Within PBEsol, B2 RuTa (space group Pm-3m) is found to have an electronic density of states near the Fermi level (within about 0.2 eV) of 1.489 states/eV per atom and a mean Fermi speed of 3.480 10⁵ m/s. Within MACE-MPA-0 (machine-learned potential), lead metastannate (space group Pca2_1) is found to have a formation energy per atom of -1.54 eV atom⁻¹. GeSiO4 (space group Imm2) (at 7.5 GPa) was studied in PET-MAD-S 1.6 (machine-learned potential), where its average volume per atom equals 15.5 Å^3/atom. Within PBEsol, GaAlAs2 (space group Cm) is found to have a calculated E_g (direct) of 0.947 eV. Within MACE-MPA-0+D3(BJ) (machine-learned potential), MgGeN2 (space group R3m) is found to have a VRH shear modulus G of 65.07 GPa, a Young's modulus (Voigt–Reuss–Hill average) of 167.4 GPa, an elastic constant C11 of 248.8 GPa, an elastic constant C12 of 79.23 GPa, an elastic constant C13 of 55.21 GPa and an elastic constant C33 of 299.2 GPa. GST-124 (space group R-3m) (+0.5% biaxial strain in the (0001) plane) was studied in PBEsol, where its average volume per atom equals 29.0 Å^3/atom. YScGaN3 (space group Imm2) (+3% biaxial strain in the (001) plane) was studied in PBEsol, where its cell parameter a equals 3.292 Å, its b lattice parameter equals 4.803 Å, its lattice constant c equals 9.355 Å, its density ρ equals 5.515 g/cm3, its mean NN distance equals 2.220 Å and its shortest Y–neighbor distance in the first coordination shell equals 2.321 Å. Within LDA, praseodymium oxide chloride (space group P4/nmm) (+3% biaxial strain in the (001) plane) is found to have an average volume per atom of 17.6 Å^3/atom. In the lab, unstrained PrOCl (P4/nmm) shows a volume of 18.63 Å³/atom (diffraction). Ge3Pb2C3 (space group P3m1) was studied in PBE, where its average volume per atom equals 17.6 Å^3/atom. Within HSE06, Ge2BiGaTe5 (space group P3m1) (-4.5% biaxial strain in the (0001) plane, other dimensions held) is found to have a calculated E_g of 0.00 eV. Within r2SCAN+rVV10, platinum diphosphide (space group P-3m1) (remark: doubtful: it includes the strain energy of another functional's geometry) is found to have a formation energy per atom of -0.20 eV atom⁻¹. Within r2SCAN, Ruddlesden-Popper Sr2ZrO4 (space group I4/mmm) (-4.5% biaxial strain in the (001) plane, other dimensions held) (remark: doubtful) is found to have a hole effective mass (harmonic mean over directions) of 1.435 m₀. Cu2O (space group Pn-3m) (+1.5% uniaxial strain along [111]) was studied in PBE (remark: without LO-TO splitting), where its highest optical phonon frequency at Γ equals 617 cm⁻¹. In experiments on unstrained Cu2O (cuprite, Pn-3m), the highest zone-centre phonon is 605 cm⁻¹ (single crystal, infrared reflectance with Kramers-Kronig transformation). Ga7AlP8 (space group P-4m2) (+1.2% biaxial strain in the (001) plane) was studied in PBEsol, where its ε_zz (z normal to the (001) plane) equals -1.105 %. HfPtCl6 (space group P312) (at 3 GPa) was studied in r2SCAN+rVV10, where its electronic density of states near the Fermi level (within about 0.2 eV) equals 0.815 states/eV per atom. iron arsenide sulfide (space group P2_1/c) was studied in PBEsol, where its average volume per atom equals 13.9 Å^3/atom. Measurements on it find a volume of 14.62 Å³/atom (diffraction). Within SevenNet-l3i5+D3(BJ) (machine-learned potential), Na2GeO2 (space group P2_12_12_1) is found to have a VRH shear modulus G of 28.53 GPa, a Young's modulus (Voigt–Reuss–Hill average) of 69.55 GPa, a ν (Hill average) of 0.219, a v_L (polycrystal) of 4.807 km s⁻¹, a transverse sound velocity v_t of the polycrystalline aggregate of 2.884 km s⁻¹ and an elastic-constant Debye temperature T_D of 388.8 K. elemental manganese (space group Fmmm) (at 15 GPa) was studied in PBE, where its magnetic moment per atom equals 0.00 Bohr magnetons per atom. Within LDA, rock-salt TiN (space group Fm-3m) (+3% biaxial strain in the (001) plane) is found to have an average volume per atom of 9.5 Å^3/atom. Measurements on unstrained TiN (Fm-3m) find a volume of 9.49 Å³/atom (diffraction). Pt2CuIn (space group P4/mmm) (+1% uniaxial strain along [100]) was studied in PBE, where its electronic density of states near the Fermi level (within about 0.2 eV) equals 0.270 states/eV per atom, its strain energy equals 0.526 meV atom⁻¹ and its uniaxial tensile stress (negative in compression) equals 1.157 GPa. Within PW91, a nanosheet of tungsten(IV) telluride (-1.6% uniaxial strain in its plane, at right angles to a shortest lattice vector) is found to have a strain energy of 2.643 meV atom⁻¹ and a uniaxial stress as force per unit width (positive for tension) of -1.447 N/m. PtGe4Se3Te2 (space group R3m) was studied in PBEsol, where its formation energy per atom equals -0.13 eV atom⁻¹. A sheet of ZrS2 (-1.5% uniaxial strain along a shortest lattice vector) was studied in PBE0@PBE, where its E_vac − E_CBM equals 4.54 eV. Within r2SCAN, BaSe (space group Fm-3m) (on the lattice of SrSe) is found to have an ε(0) of 10.2. In experiments on unstrained BaSe (Fm-3m), the static permittivity is 10.7.